DFT results

In experiments on unstrained SrF2 (Fm-3m), the volume is 16.26 Å³/atom (diffraction).
Q: What does DFT (PBEsol) give for cubic strontium difluoride (+1.6% biaxial strain in the (110) plane)?
A: The volume is 16.3 Å³/atom.

Task: estimate the DFT (PBEsol) result for GeSi4C (#156).
Answer: volume 17.3 Å³/atom

Task: estimate the DFT (PBE) result for Mg3CdZn2O6 (P3m1) (-2% biaxial strain in the (0001) plane).
Answer: volume 12.7 Å³/atom

Task: estimate the DFT (PBEsol) result for ordered Hf0.5Zr0.5Se2 (#119).
Answer: volume 25.3 Å³/atom

Task: estimate the PET-OMAD-S (machine-learned potential) result for KLaTi2O6 (#123) (P4/mmm order with 67% unlike pairs).
Answer: volume 11.9 Å³/atom

Task: estimate the rVV10 result for 1T-chromium disulfide.
Answer: volume 17.7 Å³/atom

Q: What does rev-vdW-DF2 give for ordered WS0.25Te1.75 (#8)?
A: The volume is 24.6 Å³/atom.

Task: estimate the DFT (r2SCAN) result for CsInI2 (P-3m1).
Answer: volume 50.4 Å³/atom

Q: What does DFT (PBEsol) give for ordered Mg0.75Zn0.25O (#166)?
A: The volume is 9.4 Å³/atom.

Task: estimate the DFT (LDA) result for ordered Ge0.5Si0.5C (#156).
Answer: volume 10.7 Å³/atom

Q: What does PBE+D3(BJ) give for AlP3N4 (#187)?
A: The volume is 11.4 Å³/atom.

Q: What does EAM (force field) give for WMo2 (Fmmm) (+2% uniaxial strain along [001])?
A: The volume is 15.9 Å³/atom.

Q: What does PET-MAD-S 1.6 (machine-learned potential) give for Hf2VNbSi4 (Pmmm)?
A: The volume is 16.0 Å³/atom.

Q: What does CHGNet 0.3.0 (machine-learned potential) give for Ti3MoSi8 (C222) (-1% biaxial strain in the (001) plane)?
A: The volume is 13.9 Å³/atom.

In experiments on unstrained WO3 (P21/c), the volume is 13.22 Å³/atom (diffraction).
Q: What does DFT (PBEsol) give for monoclinic tungstia (#14) (+1% biaxial strain in the (001) plane)?
A: The volume is 13.9 Å³/atom.

Measurements on PbZrO3 (Pbam) find a volume of 14.25 Å³/atom (300 K, diffraction).
Task: estimate the CHGNet 0.3.0 (machine-learned potential) result for lead(II) zirconate (PbZrO3) (#99).
Answer: volume 15.3 Å³/atom